C2H4Cl2HgN4 (P21/c): theory against experiment

Volume
- calculated, r²SCAN+rVV10: 13.49 Å³/atom
- lab: 14.27 Å³/atom (298 K, diffraction)